DFT results

r²SCAN gives Pt2WO5 [Cm] (remark: the magnetic order is undecided) a maximum local magnetic moment of 0.35 Bohr magnetons, a saturation magnetisation μ_0M_s of 0.01 T, a magnitude of the spin polarisation P at the Fermi energy of 1 % and an energy by which FM order is favored over the best competing order of -13 meV per magnetic atom.
r²SCAN predicts that CuFeTeS [P3m1, No. 156] has a theoretical density of 5.32 g cm⁻³, a formation energy ΔEcp relative to the most competing phases of 108 meV atom⁻¹, a cohesive energy (E_coh) of 3.69 eV atom⁻¹ and a D(EF) of 0.26 per eV per atom.
r²SCAN predicts that a (102)-oriented surface of PbHf2O2 [I4/mmm, No. 139] has a work function Φ of 3.53 eV.
r²SCAN gives MgFeC2 [P63/mmc, No. 194] an E_form of 0.28 eV atom⁻¹.
r²SCAN predicts that NbO-type WN has a bulk modulus B of 374 GPa. When WN (P-6m2) is measured, the bulk modulus is 383 GPa.
r²SCAN predicts that FeRu [P63/mmc, No. 194] has a maximum local magnetic moment of 2.94 Bohr magnetons, a saturation magnetisation μ_0M_s of 0.00 T, a magnitude of the spin polarisation P at the Fermi energy of 0.00 % and an energy by which FM order is favored over the best competing order of -186.9 meV per magnetic atom.
r²SCAN predicts that Ni2HfZrS6 [P312, No. 149] has an atomic volume of 18.9 Å3/atom.
r²SCAN gives CsCl-type CsBr a magnetic moment per atom of 0.00 μB/atom.
r²SCAN predicts that TcAu2Tl5 [P321, No. 150] has a theoretical density of 11.91 g cm⁻³, a formation energy ΔEcp relative to the most competing phases of 72 meV atom⁻¹, a cohesive energy (E_coh) of 2.91 eV atom⁻¹ and a D(EF) of 0.44 per eV per atom.
r²SCAN gives Ga7B3 [R-3, No. 148] an E_form of 0.06 eV atom⁻¹.
DD-RSH-CAM with spin-orbit coupling predicts that Mg3MoN4 [Pmn21, No. 31] has a calculated energy by which the lowest direct gap exceeds the band gap with the DD-RSH-CAM functional of 0.06 eV.
r²SCAN gives HfTi2CdC2 [P63/mmc] an atomic volume of 14.3 Å3/atom.